Compound & Space group & Case & Theory & Remark & Result & expt. \\
\hline
silver metaphosphate & R-3 & - & PET-OMat-S (machine-learned potential) & - & elastic modulus C$_{44}$ 17.16 GPa; Poisson's ratio (Hill) 0.323 & - \\
CrHfN & P4/nmm & - & rev-vdW-DF2 & - & density of electronic states g(E) within roughly 0.2 eV on either side of the Fermi level 0.531 states/eV per atom & - \\
cobalt monoboride & I4$_{1}$/amd & -1% biaxial strain in the (001) plane & HSE06 & - & density of electronic states g(E) within roughly 0.2 eV on either side of the Fermi level 0.277 states/eV per atom; ΔE vs. the undeformed cell 2.959 meV per atom; average in-plane stress (tensile positive) -6.283 GPa & - \\
SnSr$_{4}$S$_{5}$ & I4/m & - & PBEsol & - & reciprocal of the direction-averaged inverse hole effective mass 0.357 m_0 & - \\
NiIr2Cu5 & Pmmm & - & PET-OMat-S (machine-learned potential) & - & volume 12.5 A^3/atom & - \\
Ta3Co3Cu4 & P3m1 & - & MACE-MPA-0 (machine-learned potential) & - & volume 13.8 A^3/atom & - \\
AlPt$_{2}$Mg & P4/mmm & - & MS-PBEl & - & density of electronic states g(E) within roughly 0.2 eV on either side of the Fermi level 0.262 states/eV per atom; average Fermi velocity 7.906 10⁵ m/s & - \\
GaAlCu$_{2}$O$_{4}$ & R-3m & - & HSE12s & - & lowest zone-center optical phonon frequency (negative if imaginary) 58.29 1/cm & - \\
Ga$_{2}$CoHf & Cmcm & - & HSE06 & - & calculated bandgap 0.00 eV & - \\
Ba3Sr3SnPb2Ge3 & C2 & - & r2SCAN+SOC & - & formation energy per atom -0.73 eV atom⁻¹ & - \\
3R-copper gallium oxide & - & +1.5% uniaxial strain along [11-20], other dimensions held & HSE06 & doubtful & reciprocal of the direction-averaged inverse hole effective mass 2.137 m_0 & - \\
In$_{3}$Rh$_{4}$Sc & R-3m & - & HSEsol & - & volume 15.9 A^3/atom & - \\
SnNiAu & P-62m & +1.6% biaxial strain in the (11-20) plane & PBEsol & - & volume 16.6 A^3/atom & - \\
SnMnAgTlBr$_{6}$ & R3 & - & PBEsol+SOC & - & net magnetization 0.50 μB per atom & - \\
body-centered cubic lead & - & -0.5% uniaxial strain along [001] & PBEsol & - & volume 29.9 A^3/atom & unstrained Pb (Fm-3m): volume = 30.33 Å³/atom (diffraction) \\
Hf$_{2}$CN$_{4}$ & P-3m1 & - & PBEsol & - & static k value 17.5 & - \\